compound; symmetry; system; theory; remark; result; lab value
MgScZr; P3m1; -; DFT-r2SCAN; without LO-TO splitting; highest Γ-point phonon frequency 231 1/cm; -
CaHfTiPt2; I-4m2; -; DFT-HSE06; -; "D(E) averaged from about 0.2 eV below to about 0.2 eV above EF 0.400 states/eV per atom; shear modulus (VRH average) 41.08 GPa; VRH Young's modulus 110.5 GPa; stiffness matrix element C11 181.2 GPa; stiffness matrix element C12 89.53 GPa; stiffness matrix element C13 93.42 GPa"; -
MgAl2GeO6; R3; -; DFT-r2SCAN; without LO-TO splitting; highest Γ-point phonon frequency 741 1/cm; -
NiAs-type NiTe; P63/mmc; -; PET-OMAD-S (machine-learned potential); -; "shear modulus (VRH average) 36.38 GPa; VRH Young's modulus 98.09 GPa; stiffness matrix element C11 161.5 GPa; stiffness matrix element C12 85.52 GPa; stiffness matrix element C13 82.50 GPa; stiffness matrix element C33 146.1 GPa"; -
YSc4InN6; P-3m1; -; DFT-PBEsol; -; "stiffness matrix element C33 392.4 GPa; stiffness matrix element C44 120.6 GPa; VRH Poisson's ratio 0.225; polycrystalline longitudinal elastic wave velocity vl 8.330 km/s; polycrystalline transverse sound velocity 4.963 km/s; θD^el 715.8 K"; -
TaNbN; P31m; -; MACE-MPA-0 (machine-learned potential); -; "shear modulus (VRH average) 98.81 GPa; VRH Young's modulus 265.1 GPa; stiffness matrix element C11 426.1 GPa; stiffness matrix element C12 206.8 GPa; stiffness matrix element C13 217.0 GPa; stiffness matrix element C33 379.5 GPa"; -
cubic VC; -; -; DFT-PBEsol; -; atomic volume 8.7 Å3/atom; volume = 9.14 Å³/atom (diffraction)
Sr2CaO3; P-3m1; -; OFR2; -; formation enthalpy -2.87 eV/atom; -
Lu3ScN2O3; Cm; -; r2SCAN+D3(BJ)-ATM; doubtful: it includes the strain energy of another functional's geometry; ΔE_mix vs. C2/m Lu4N2O3 and C2/m Sc4N2O3 4.748 meV/atom; -
CaSnC4N4S4; C2; -; DFT-r2SCAN; -; effective mass of electrons 0.79 m₀; -
MgCdZnO3; P3m1; -; PBEsol+D3; -; "shear modulus (VRH average) 22.59 GPa; VRH Young's modulus 63.71 GPa; stiffness matrix element C11 158.8 GPa; stiffness matrix element C12 96.38 GPa; stiffness matrix element C13 86.16 GPa"; -
W3MoS3Se5; P3m1; +2% biaxial strain in the (0001) plane, other dimensions held; DFT (LDA); -; calculated bandgap 0.24 eV; -
K4H2ClBr; P2/m; -; DD-RSH-CAM; -; calculated bandgap 6.62 eV; -
Pb4Sb2O; I4/mmm; -; DFT-PBEsol; -; "shear modulus (VRH average) 20.39 GPa; VRH Young's modulus 54.50 GPa; stiffness matrix element C11 103.2 GPa; stiffness matrix element C12 31.23 GPa; stiffness matrix element C13 30.48 GPa; stiffness matrix element C33 108.9 GPa"; -
CuSiO3; Pmma; +0.5% biaxial strain in the (001) plane; DFT (LDA); "not the ground state; doubtful: the gap is so narrow that the bands may be crossed or inverted"; calculated bandgap 0.02 eV; unstrained CuSiO3 (dehydrated dioptase, R-3): band gap = 3.52 eV (powder, 300 K, UV-VIS reflectance)
MgAgAs-type LuNiSb; -; at 8 GPa; DFT-PBEsol; -; "lattice parameter a 6.053 Å; volumetric mass density 10.65 g/cm³; average distance from each atom to its closest neighbor 2.621 Å; smallest first-neighbour distance of lutetium 2.621 Å; longest Lu bond length in the first coordination shell 2.621 Å; relative volume change -6.240 %"; LuNiSb (F-43m) at ambient pressure: a = 6.219 Å (diffraction)
chalcopyrite CuGaTe2; -; -3% uniaxial strain along [110]; MACE-MPA-0+D3(BJ) (machine-learned potential); -; lowest q = 0 optical phonon frequency ν_opt (minus sign if imaginary) 55.63 1/cm; -
MoSi2C3; I-4m2; -; MS1; -; atomic volume 11.3 Å3/atom; -
Ca6S5Se; C2/m; at 2 GPa; DFT-HSE06; -; calculated bandgap 3.25 eV; -
Ca2AlTaO6; Fm-3m; -; SevenNet-l3i5 (machine-learned potential); -; "shear modulus (VRH average) 98.98 GPa; VRH Young's modulus 251.8 GPa; stiffness matrix element C11 315.0 GPa; stiffness matrix element C12 119.0 GPa; stiffness matrix element C44 99.62 GPa; VRH Poisson's ratio 0.272"; -
CuInSe2; P-4m2; -; N12; -; formation enthalpy -0.38 eV/atom; CuInSe2 (I-42d): formation enthalpy = -200 kJ/mol
I4BrF3; Imm2; -; PET-MAD-S 1.6+D3(BJ) (machine-learned potential); -; formation enthalpy -0.79 eV/atom; -
2H-ZnS; -; +2.25% shear strain between [1-100] and [0001]; HISS; -; "calculated lowest direct bandgap 3.965 eV; E_strain 0.978 meV/atom; shear stress σs 0.710 GPa"; unstrained ZnS (2H, P63mc): band gap = 3.91 eV (2 K, gap at Gamma)
Mn6ZnGaSn4; P6/mmm; -; DFT-PBEsol; without LO-TO splitting; highest Γ-point phonon frequency 290 1/cm; -
In3Al2As2P3; Imm2; -; WC; -; calculated bandgap 0.68 eV; -
RuPt; Pm-3m; -; r2SCAN+SOC; -; atomic volume 14.8 Å3/atom; -
Mg3Zn3S2Se4; Cm; -; DFT-PBEsol; -; "shear modulus (VRH average) 21.04 GPa; VRH Young's modulus 56.38 GPa; maximum zone-centre phonon frequency ω_max of the modelled cell 357.4 1/cm; VRH Poisson's ratio 0.340; polycrystalline longitudinal elastic wave velocity vl 4.717 km/s; polycrystalline transverse sound velocity 2.322 km/s"; -
InGaSb2Se2Te4; Pm; -; optB88-vdW; doubtful: it includes the strain energy of another functional's geometry; ΔE_mix vs. R3m InSbSeTe2 and R3m GaSbSeTe2 13.11 meV/atom; -
MgCd3S3Se; P3m1; at 1 GPa; HSE03; -; atomic volume 25.3 Å3/atom; -
ZnSiO3; Amm2; on the lattice of ZnGeO3; DD-r2SCANH; -; calculated lowest direct bandgap 6.753 eV; -
GaAl2N3; Imm2; +2% biaxial strain in the (001) plane; DFT-r2SCAN; without LO-TO splitting; highest Γ-point phonon frequency 716 1/cm; -
WC-type MoP; -; +1.5% biaxial strain in the (0001) plane; DFT-HSE06; -; atomic volume 14.4 Å3/atom; unstrained MoP (P-6m2): volume = 14.35 Å³/atom (diffraction)